DFT results

We ran r2SCAN on Ca2HgO3 (P-3m1, no. 164) (remark: doubtful) and found that its hole effective mass mh* harmonically averaged over directions is 0.816 m₀.
We ran r2SCAN on Ni3Fe (I4/mmm) and found that its heat of formation is -0.10 eV per atom.
We ran HSE06 on Fe2Pt3Pd7 (C2/m, no. 12) (keeping the Fe2Pt3Ni7 lattice) and found that its calculated band-gap energy is 0.00 eV.
We ran HSE06 on Cu2NiSn (P4/mmm, no. 123) (-1.5% uniaxial deformation along [110]) and found that its atomic volume is 13.6 Å³/atom. Experiment gives unstrained Cu2NiSn (Fm-3m) a volume of 13.26 Å³/atom (diffraction).
When BaMgPb (P4/nmm, no. 129) is calculated with N12, the heat of formation is -0.38 eV per atom.
We ran r2SCAN on SiGe7 (P-4m2) and found that its hole effective mass mh* harmonically averaged over directions is 0.082 m₀.
When AgAlS2 (P3m1, no. 156) (+1% uniaxial deformation along [11-20]) is calculated with PBEsol, the strain-induced change in total energy is 0.565 meV per atom and the uniaxial stress (+ tensile, − compressive) is 1.026 GPa.
We ran PBEsol on Ba2CrNbO6 (Fm-3m) (-1.6% uniaxial strain along [111]) (remark: not the ground state) and found that its atomic volume is 12.6 Å³/atom.
When Cu3GeTe2 (P6_3/mmc, no. 194) (keeping the Ni3GeTe2 lattice) is calculated with HSE06, the density of electronic states g(E) within roughly 0.4 eV on either side of the Fermi level is 0.284 states/eV per atom.
When TiMo4 (I4/m, no. 87) is calculated with PBEsol, the calculated band-gap energy is 0.00 eV.
When KCuPS4 (I-4) is calculated with WC (remark: doubtful: the run may have ended in a false, metastable or unconverged electronic or spin state), the maximum local spin moment is 0.000 μ_B.
When ZnN6 (C2) (at 4 GPa) is calculated with TPSSh, the calculated minimum direct band gap is 3.899 eV and the median optical transition energy is 6.800 eV.